Calculated properties

As measured, Si3N4 (P63/m) has a volume of 10.39 Å³/atom (150 K, diffraction). According to GFN1-xTB (tight binding), willemite-II Si3N4 has a mean atomic volume of 10 Å3/atom.
At the DFT (r2SCAN) level, Cd2 Hg1 Mg1 S4 (space group Cm, No. 8) shows a density of 4.820 g/cc, an average distance from each atom to its closest neighbor of 2.502 Å, a unit-cell parameter a of 15.23 Å, a lattice parameter b of 4.143 Å, a c-axis lattice parameter of 7.139 Å and a conventional unit cell angle β of 117.9 deg.
At the DFT (PBEsol) level, O4 Si1 Sn1 (space group C2221, No. 20) (+2% biaxial strain in the (001) plane, other dimensions held) (remark: doubtful) shows a directionally averaged hole effective mass (harmonic mean) of 3.899 m₀.
At the DFT (PBE) level, C2 Ge1 Si3 (space group I-4m2, No. 119) (remark: doubtful: it includes the strain energy of another functional's geometry) shows a formation energy per atom of 0.3 eV per atom.
At the DFT (r2SCAN) level, rock-salt LaSb (space group Fm-3m, No. 225) (at 2 GPa) shows a density of states within about 0.2 eV of the Fermi energy of 0.087 states/eV per atom.
Experimentally, unstrained Mn1 S1 (F-43m) has a volume of 21.95 Å³/atom (diffraction). At the MACE-MPA-0 (machine-learned potential) level, Mn1 S1 (space group Cmc21, No. 36) (-2.25% uniaxial strain along [100]) shows a mean atomic volume of 23 Å3/atom.
According to BLYP, BaCuP (space group P63/mmc) (at 1 GPa) has a calculated band gap Eg of 0.0 eV.
At the DFT (PBEsol) level, Hf1 N2 Zr1 (space group P-6m2, No. 187) shows a density of states within about 0.2 eV of the Fermi energy of 0.274 states/eV per atom and a ⟨vF⟩ of 5.869 10⁵ m/s.
At the DFT (PBEsol) level, KBiRu2O6 (space group Imm2) (-1.5% uniaxial strain along [001]) shows a density of states within about 0.2 eV of the Fermi energy of 0.600 states/eV per atom, a spin polarization P close to the Fermi level of -13.90 % and a maximum spin magnetic moment on a single atom of 0.977 μB.
As measured, unstrained CsCl (Fm-3m) has a volume of 43.24 Å³/atom (diffraction). According to DFT (PBE), rock-salt CsCl (+1% uniaxial strain along [111]) has a mean atomic volume of 44 Å3/atom.
At the rVV10 level, Fe1 Pd2 (space group P-3m1, No. 164) shows a density of states within about 0.2 eV of the Fermi energy of 0.835 states/eV per atom, a ⟨vF⟩ of 4.091 10⁵ m/s, a spin polarization P close to the Fermi level of -65.46 % and a maximum spin magnetic moment on a single atom of 3.017 μB.
According to DFT (PBEsol), Al2 Ga1 In1 P4 (space group P1, No. 1) has a density of 3.499 g/cc, an average distance from each atom to its closest neighbor of 2.378 Å, a unit-cell parameter a of 7.547 Å, a lattice parameter b of 7.548 Å and a c-axis lattice parameter of 7.852 Å.